DFT-r2SCAN predicts that Hf2ZrSiS8 (P-42m, no. 111) has an onset of strong absorption (10 per μm) of 2.343 eV, a reflectance at 589 nm of 31.58 %, a refractive index at 589 nm of 3.529, an extinction coefficient at 589 nm of 0.346, a refractive index at 193 nm of 1.977 and an extinction coefficient at 193 nm of 2.070.

TPSS gives NiAs-type AlAs (P63/mmc) (+1% uniaxial strain along [0001]) a density of states within about 0.2 eV of the Fermi level of 0.222 states/eV per atom, a mean Fermi velocity of 5.980 10⁵ m/s, an energy relative to the unstrained cell of 0.411 meV/atom and a uniaxial stress, positive in tension of 1.071 GPa.

MACE-MPA-0 (machine-learned potential) predicts that Hf3W2C2N3 (R3m, no. 160) has a bulk modulus of 276 GPa.

DFT-PBEsol gives ordered Sc0.4In0.2Ga0.4N (R3m, no. 160) (under 3 GPa) a volume of 11 Å³ per atom.

r2SCAN+rVV10 gives Hf2CoAl4 intermetallic (Cm, no. 8) (lattice parameters set to Ti2CoAl4 values) a density of states within about 0.2 eV of the Fermi level of 0.583 states/eV per atom.

LAK gives the lead zirconium titanium oxide Pb3ZrTi2O9 (Cm, no. 8) a calculated smallest direct gap of 3.175 eV.

DFT-r2SCAN gives wurtzite-stannite Cu2ZnGeS4 (Pmn21, no. 31) (under uniaxial strain of -1.6% in the [010] direction) a hole mass (harmonic mean over directions) of 0.516 m_e, an energy relative to the unstrained cell of 1.541 meV/atom and a uniaxial stress, positive in tension of -1.598 GPa.

RS-DDH gives RbBrCl2 (R-3m, no. 166) (-1% equibiaxial strain in (0001)) a calculated band gap of 5.0 eV.

DFT-r2SCAN predicts that Mn5Pt intermetallic (Cmmm, no. 65) (+3.38% shear, axes [001] and [100]) has a density of states within about 0.4 eV of the Fermi level of 0.780 states/eV per atom and a largest spin moment on one atom of 3.277 μB.

DFT-PBEsol gives the silver aluminum selenide AgAlSe2 (Cm, no. 8) (remark: doubtful: it relaxed to a cell whose proportions differ from the given one's by over 8%) a volume of 25 Å³ per atom. In the lab, AgAlSe2 (I-42d) shows a volume of 23.83 Å³/atom (diffraction).

r2SCAN+D3(BJ) gives C2H8Cl2N4Te2Zn (P-1, no. 2) (remark: doubtful) a hole mass (harmonic mean over directions) of 2.937 m_e.

PET-OMat-S (machine-learned potential) gives MnSi2 (Fm-3m) a formation energy of -0.1 eV per atom.

HSE12 gives Zr3NbAl2C2 (P3m1) a density of states within about 0.2 eV of the Fermi level of 0.221 states/eV per atom.

GFN1-xTB (tight binding) predicts that Cu6Sn intermetallic (R-3m, no. 166) has a volume of 14 Å³ per atom.

DFT-r2SCAN predicts that B19 NbPt (+1.2% shear, axes [010] and [001]) has a mean distance to the nearest neighbour of 2.789 Å, a shortest distance from Pt to its first shell of neighbours of 2.789 Å and a longest distance from Pt to its first shell of neighbours of 2.919 Å.

DFT-HSE06 predicts that MoPd3 (P63/mmc) (remark: without LO-TO splitting) has a highest zone-center phonon of 240 cm⁻¹.